First-principles data

PBEsol gives TiTaNbC3 [P-3m1] (P-3m1 order with 0% unlike pairs) (remark: doubtful: it includes the strain energy of another functional's geometry) a formation energy of -0.77 eV/atom.

PET-OMAD-S (machine-learned potential) predicts that zinc-blende GaAs [F$\bar{4}$3m] (remark: without LO-TO splitting) has a highest zone-center phonon of 255 cm-1. Experimentally, it has a highest zone-centre phonon of 269 cm⁻¹ (far-infrared ellipsometry).

PBE+D3(BJ) gives trigonal Sn$_{2}$TaSe$_{3}$Te$_{3}$ [P3m1] a volume of 26.1 Å³/atom.

PET-OMat-S (machine-learned potential) gives hexagonal InGaAlN$_{3}$ [P6$_{3}$mc] an elastic constant C44 of 73.77 GPa, a Poisson's ratio (Hill average) of 0.263, a Vickers hardness (empirical estimate) of 13.02 GPa, a longitudinal speed of sound in a polycrystal of 6.976 km/s, a transverse speed of sound in a polycrystal of 3.958 km/s and an elastic Debye temperature of 560.8 K.

PBEsol predicts that cubic Cu$_{2}$O [Pn$\bar{3}$m] has a Poisson's ratio (Hill average) of 0.491, a longitudinal speed of sound in a polycrystal of 4.714 km/s, a transverse speed of sound in a polycrystal of 0.633 km/s and an elastic Debye temperature of 92.57 K. Experiment gives it a Poisson's ratio of 0.455 (Cu2O type, Hill average from single-crystal elastic constants, ultrasonic pulse), a longitudinal speed of sound of 4.5 km/s (single crystal) and a Debye temperature of 181 K (from elastic constants).

PBEsol predicts that orthorhombic TiSi$_{3}$O$_{8}$ [Immm] has a volume of 8.5 Å³/atom.

LDA predicts that monoclinic GeSiO$_{4}$ [P2$_{1}$] ((001)-plane biaxial strain: +2%) has a volume of 14.4 Å³/atom.

PBE gives rhombohedral Ni$_{4}$AgCuSn$_{2}$ [R$\bar{3}$m] (+1.6% [1$\bar{1}$00] uniaxial strain) a lattice constant c of 21.21 Å, a density of 9.416 g/cm³, a mean distance to the nearest neighbour of 2.574 Å, a shortest distance from Cu to its first shell of neighbours of 2.534 Å, a longest distance from Cu to its first shell of neighbours of 2.626 Å and a mean transverse strain of -0.705 %.

HSE06 gives chalcopyrite CuInS$_{2}$ [I$\bar{4}$2d] a computed band gap of 0.71 eV. Measurements on it find a band gap of 1.53 eV (chalcopyrite).

PBE+D3(BJ) gives monoclinic InGaSe$_{3}$ [Cm] a computed smallest direct gap of 0.664 eV.

PBE gives orthorhombic LaScAl$_{2}$O$_{6}$ [Imm2] a formation energy of -3.22 eV/atom.

PBE gives monoclinic TaNbSe$_{5}$ [Pm] a density of states within about 0.2 eV of the Fermi level of 0.615 states/eV per atom.

PBE predicts that tetragonal HfZr$_{3}$O$_{8}$ [P$\bar{4}$m2] (-1% [001] uniaxial strain) has a lattice constant a of 3.620 Å, a lattice constant c of 10.44 Å, a density of 7.042 g/cm³, a mean distance to the nearest neighbour of 2.080 Å, a shortest distance from O to its first shell of neighbours of 2.077 Å and a longest distance from O to its first shell of neighbours of 2.083 Å.

r2SCAN+rVV10 predicts that monoclinic TaWMo$_{2}$Se$_{8}$ [Cm] (+1.5% [010] uniaxial strain) has a computed band gap of 0.00 eV.

r2SCAN+D3(BJ)-ATM gives a 2D form of AlN an electron affinity of 2.08 eV.

PBE predicts that orthorhombic MgCd$_{2}$HgS$_{4}$ [Amm2] has a formation energy of -0.70 eV/atom.

PBEsol gives Pb3ZnS3Se [Pm] a formation energy of -0.43 eV/atom.

LDA gives 2H delafossite CuAlO$_{2}$ a density of 5.268 g/cm³, a mean distance to the nearest neighbour of 1.849 Å, a lattice constant a of 2.825 Å, a lattice constant c of 11.18 Å and a mean distance from the Al site to its 6 nearest neighbours of 1.893 Å. When CuAlO2 (P63/mmc) is measured, a = 2.863, c = 11.314 Å (delafossite, 2H). When CuAlO2 (delafossite, R-3m) is measured, the density is 5.06 g/cm³.

PET-MAD-S 1.6 (machine-learned potential) predicts that trigonal HfNbSi$_{2}$C$_{4}$ [P3m1] has a volume of 12.7 Å³/atom.

r²SCAN predicts that orthorhombic LiCr$_{3}$O$_{8}$ [Pnnm] (moments aligned ferromagnetically) has a largest spin moment on one atom of 2.302 μB.

PBE predicts that a 2D form of BiSbIBr$_{5}$ (remark: doubtful) has an ionization potential of 6.80 eV.

SevenNet-0 (machine-learned potential) predicts that cubic Si$_{3}$Sb$_{4}$ [Fd$\bar{3}$m] has a volume of 26.4 Å³/atom.

r²SCAN gives hexagonal Zr$_{4}$Al$_{3}$C$_{6}$ [P6$_{3}$/mmc] (under 2.5 GPa pressure) a change in volume of -1.161 %.

PBEsol predicts that rhombohedral AgAlSSe [R3m] ((0001)-plane biaxial strain: +1.5%) has a volume of 23.3 Å³/atom.